{"compound": "KRbH2F4", "space_group": "I422", "system": "at 8 GPa", "method": "LDA", "remark": "without LO-TO splitting", "highest zone-center phonon frequency [cm⁻¹]": 1852}
{"compound": "Au5SiSb", "space_group": "P4/mmm, tetragonal", "method": "MACE-MPA-0 (machine-learned potential)", "remark": "without LO-TO splitting", "highest zone-center phonon frequency [cm⁻¹]": 220}
{"compound": "CaRuCu2", "space_group": "R3m, rhombohedral", "method": "HSE06", "remark": "without LO-TO splitting", "highest zone-center phonon frequency [cm⁻¹]": 242}
{"compound": "BeCuGaS3", "space_group": "Cm, monoclinic", "system": "on the lattice of BeCuGaSe3", "method": "revPBE0+SOC", "remark": "without LO-TO splitting", "highest zone-center phonon frequency [cm⁻¹]": 484}
{"compound": "ordered ZnSn0.5Si0.5As2", "space_group": "I-42m, tetragonal", "system": "at 1.5 GPa", "method": "LDA", "remark": "without LO-TO splitting", "highest zone-center phonon frequency [cm⁻¹]": 421}
{"compound": "RbBaF3", "space_group": "R3c, rhombohedral", "method": "PBEsol", "remark": "without LO-TO splitting", "highest zone-center phonon frequency [cm⁻¹]": 360}
{"compound": "ecandrewsite (ZnTiO3)", "system": "+2.4% biaxial strain in the (0001) plane", "method": "r2SCAN", "remark": "without LO-TO splitting", "highest zone-center phonon frequency [cm⁻¹]": 674}
{"compound": "ZrRuI6", "space_group": "P31m, trigonal", "method": "rVV10", "remark": "without LO-TO splitting", "highest zone-center phonon frequency [cm⁻¹]": 194}
{"compound": "defect stannite ZnGa2Se4", "space_group": "I-42m", "method": "PBEsol", "remark": "without LO-TO splitting", "highest zone-center phonon frequency [cm⁻¹]": 268, "expt.": "ZnGa2Se4 (alloy, I-42m): highest zone-centre phonon 260.4 cm⁻¹ (room-temperature Raman)"}
{"compound": "SrGa2S4", "space_group": "I422", "method": "PET-MAD-S 1.6+D3(BJ) (machine-learned potential)", "remark": "without LO-TO splitting", "highest zone-center phonon frequency [cm⁻¹]": 399}
{"compound": "ordered K3Au2Br0.5Cl0.5", "space_group": "I4/mmm, tetragonal", "method": "HSE06", "remark": "without LO-TO splitting", "highest zone-center phonon frequency [cm⁻¹]": 143}
{"compound": "ordered In0.8Al0.2Sb", "space_group": "I-4m2, tetragonal", "method": "r2SCAN", "remark": "without LO-TO splitting", "highest zone-center phonon frequency [cm⁻¹]": 306}
{"compound": "AgNaSn2F6", "space_group": "R3", "method": "HSE06", "remark": "without LO-TO splitting", "highest zone-center phonon frequency [cm⁻¹]": 462}
{"compound": "Co2B", "space_group": "I4/mcm, tetragonal", "system": "+0.8% biaxial strain in the (001) plane", "method": "MACE-MPA-0 (machine-learned potential)", "remark": "without LO-TO splitting", "highest zone-center phonon frequency [cm⁻¹]": 488}
{"compound": "Ca2YS3", "space_group": "P-3m1, trigonal", "system": "+3% uniaxial strain along [0001], other dimensions held", "method": "HSE06", "remark": "without LO-TO splitting", "highest zone-center phonon frequency [cm⁻¹]": 298}
{"compound": "Hg8S3SeTe4", "space_group": "P3m1", "method": "r2SCAN", "remark": "without LO-TO splitting", "highest zone-center phonon frequency [cm⁻¹]": 251}
{"compound": "Na2MgZrTe4", "space_group": "P2/m, monoclinic", "method": "r2SCAN", "remark": "without LO-TO splitting", "highest zone-center phonon frequency [cm⁻¹]": 231}
{"compound": "ordered Hg0.25Zn0.75S0.5Se0.5", "space_group": "Pm, monoclinic", "system": "+3% uniaxial strain along [100]", "method": "MACE-MPA-0 (machine-learned potential)", "remark": "without LO-TO splitting", "highest zone-center phonon frequency [cm⁻¹]": 284}
{"compound": "TiMnCoSn", "space_group": "F-43m, cubic", "system": "-1.5% biaxial strain in the (001) plane", "method": "PET-OMat-S (machine-learned potential)", "remark": "without LO-TO splitting", "highest zone-center phonon frequency [cm⁻¹]": 264}
{"compound": "LuTl2InCl6", "space_group": "R3, rhombohedral", "method": "PET-OMat-S (machine-learned potential)", "remark": "without LO-TO splitting", "highest zone-center phonon frequency [cm⁻¹]": 258}
{"compound": "InAl2B2As5", "space_group": "R3m, rhombohedral", "method": "PBEsol", "remark": "without LO-TO splitting", "highest zone-center phonon frequency [cm⁻¹]": 624}
{"compound": "Nb3C2P", "space_group": "P63/mmc", "method": "HSE06", "remark": "without LO-TO splitting", "highest zone-center phonon frequency [cm⁻¹]": 661}
{"compound": "ordered Cd0.5Mg0.5Te", "space_group": "P4/mmm, tetragonal", "method": "SevenNet-l3i5 (machine-learned potential)", "remark": "without LO-TO splitting", "highest zone-center phonon frequency [cm⁻¹]": 143}
{"compound": "TbRu2B2", "space_group": "I4/mmm, tetragonal", "method": "HSE06", "remark": "without LO-TO splitting", "highest zone-center phonon frequency [cm⁻¹]": 585}